Calculated properties

compound & space group & system & experiment & method & result \\
\hline
ordered MgSe$_{0.5}$S$_{0.5}$ & P$\bar{4}$m2 & 1/1 superlattice & - & LDA & mean atomic volume 23.5 Å3/atom \\
B7P2As3Sb2 & R3m & +3.6% biaxial strain in the (11-20) plane & - & GGA-PBEsol & lowest ω$_{opt}$(Γ) (< 0 if imaginary) 61.91 1/cm \\
Sr2Ag & I4/mcm & - & - & r2SCAN+SOC & electronic density of states near the Fermi level (within about 0.2 eV) 0.805 states/eV per atom \\
Bi$_2$ScAlO$_6$ & R3 & - & - & HSE06 & computed band gap 4.15 eV \\
Ca$_2$Rh$_3$In & R$\bar{3}$m & - & - & r²SCAN & ρ$_{calc}$ 7.290 g/cm³; average distance from each atom to its closest neighbor 2.826 angstrom; lattice constant a 5.566 angstrom; lattice parameter c 12.83 angstrom; average In-site bond length (6 nearest neighbors) 2.675 angstrom \\
BaCaCuAl & R3m & - & - & GGA-PBEsol & direction-averaged resistivity scaling figure of merit (ρ$_{0λ}$) 23.78 10⁻¹⁶ Ω m²; in-plane ρ$_0$ × λ (⊥ c) 22.07 10⁻¹⁶ Ω m²; ρ$_{0λ}$ along c 28.14 10⁻¹⁶ Ω m²; Poisson's ratio ν$_H$ in the Hill approximation 0.326; isotropic aggregate V$_P$ 2.905 km s⁻¹; transverse acoustic velocity v$_T$ in polycrystalline form 1.476 km s⁻¹ \\
Cs$_2$AgAuTe$_2$ & P$\bar{6}$m2 & uniaxial strain ∥ [0001]: -1% & - & BEEF-vdW & lowest ω$_{opt}$(Γ) (< 0 if imaginary) 28.72 1/cm \\
Ta$_2$Al$_3$Pb & Fmmm & - & - & HSE06 & computed band gap 0.00 eV \\
YAlHfN$_2$ & C2/m & - & - & HSEsol & electronic density of states near the Fermi level (within about 0.4 eV) 0.332 states/eV per atom \\
Hg4Se2STe & Amm2 & - & - & HSE06 & formation energy per atom -0.27 eV atom⁻¹ \\
AsO2 & Im-3m & - & AsO2 (Pnma): volume 13.63 Å³/atom (diffraction) & SCAN+rVV10 & mean atomic volume 11.2 Å3/atom \\
BaRuZnGe$_2$ & I$\bar{4}$m2 & - & - & r2SCAN-L & mean atomic volume 22.0 Å3/atom \\